DFT results

optB88-vdW predicts that the CrCo2Si(110) surface (Fm-3m, no. 225) (5.9 Å thick film) has a calculated band gap of 0.00 eV.

r2SCANh gives ZnCd2Hg3S3Te3 (Cm, no. 8) (remark: doubtful: the k-mesh, or the interpolation on it, may be too coarse) a calculated band gap of 0.29 eV.

HSE06@PBE predicts that the SnGe2C3(010) surface (Imm2, no. 44) (20.0 Å layer with hydrogen surface passivation) has a calculated band gap of 2.38 eV.

DFT-PBEsol predicts that B2PN (Cm, no. 8) has a calculated band gap of 1.82 eV.

DFT-r2SCAN gives the monoclinic NaOH(010) surface (6.7 Å thick film) a calculated band gap of 3.23 eV.

DFT-r2SCAN gives chalcopyrite CdGeAs2 (I-42d, no. 122) (remark: doubtful: the gap is so narrow that the bands may be crossed or inverted) a calculated band gap of 0.08 eV. In the lab, CdGeAs2 (I-42d) shows a band gap of 0.53 eV (0 K).

HSE06@PBE predicts that an isolated sheet of Hf2ZrS3Se3 (Cm, no. 8) (1L nanosheet) has a calculated band gap of 1.51 eV.

DFT (LDA) gives the AlSb(100) surface (Cmcm, no. 63) (10.9 Å thick film) a calculated band gap of 0.00 eV. In the lab, bulk AlSb (phase not stated) shows a band gap of 1.6 eV (indirect, conduction minimum at X).

DFT-PBE gives the WMo(010) surface (Cmmm, no. 65) (9.0 Å thick film) a calculated band gap of 0.00 eV.

HSE06@PBE predicts that KCl (Pm-3m) has a calculated band gap of 6.86 eV. In the lab, KCl (Fm-3m) shows a band gap of 8.7 eV (single crystal, direct).

DFT (LDA) predicts that Al4GaAs5 (Cm, no. 8) has a calculated band gap of 1.24 eV.

HSE06@PBE gives ZnCl2 (R-3m, no. 166) a calculated band gap of 5.60 eV.

TASK predicts that SnSi3O8 (C2/m, no. 12) has a calculated band gap of 5.34 eV.

DFT-PBEsol predicts that a sheet of 1T-HfS2 (P-3m1) (3 layers) has a calculated band gap of 1.06 eV. As measured, bulk HfS2 (P-3m1) has a band gap of 2.0 eV (indirect).

DFT (LDA) gives an isolated sheet of W2S3Se (P2/m, no. 10) (4-layer-thick film) a calculated band gap of 0.96 eV.

HSE06@PBE gives ZrGeO4 (C2/m, no. 12) a calculated band gap of 5.50 eV.

DFT-PBEsol gives ThSc3As4 (Pm-3m) a calculated band gap of 0.00 eV.

GW (G₀W₀@PBE) predicts that CsSrCl3 (Cm, no. 8) has a calculated band gap of 7.61 eV.

DFT-HSE06 gives TiSnO4 (P63mc, no. 186) a calculated band gap of 5.67 eV.

DFT-r2SCAN predicts that CdGeO3 (R-3c, no. 167) has a calculated band gap of 1.79 eV.

HSE06@PBE predicts that the (100) surface of Al5P4As (I-4) (13.1 Å film) has a calculated band gap of 1.03 eV.

DFT-PBEsol gives β-SiC a calculated band gap of 1.23 eV. As measured, it has a band gap of 2.4 eV (cubic 3C zincblende).

WC predicts that the Fe3NiP2(100) surface (Pmn21, no. 31) (3.5 Å thick film) has a calculated band gap of 0.00 eV.

DFT-r2SCAN predicts that LaSn4 (Cmcm) has a calculated band gap of 0.00 eV.

HSE06@PBE predicts that BN (P-6m2, no. 187) has a calculated band gap of 5.64 eV. In experiments on BN (P-6m2), the optical gap is 6.04 eV (deep-UV cryogenic micro-photoluminescence of the exciton).

DFT-PBE predicts that an isolated sheet of Ta2WS6 has a calculated band gap of 0.00 eV.

HSE06@PBE predicts that the B2 CsCl(110) surface (14.4 Å thick film) has a calculated band gap of 5.66 eV. Experiment gives bulk CsCl (Pm-3m) a band gap of 8.3 eV.

DFT-r2SCAN gives Ta3NbCr8 (P3m1, no. 156) a calculated band gap of 0.00 eV.

rev-vdW-DF2 gives an isolated sheet of SnBiSbTe4 (R3m, no. 160) (2-layer-thick film) a calculated band gap of 0.44 eV.

DFT (LDA) gives the Ga3N2As(100) surface (Imm2, no. 44) (6.9 Å thick film) a calculated band gap of 1.32 eV.

HSEsol predicts that the (010) surface of SnSi2Ge3 (Imm2) (18.2 Å film, hydrogen-capped) has a calculated band gap of 1.02 eV.

PBEsol+D3(BJ) gives an isolated sheet of Bi2TeSSe a calculated band gap of 1.13 eV.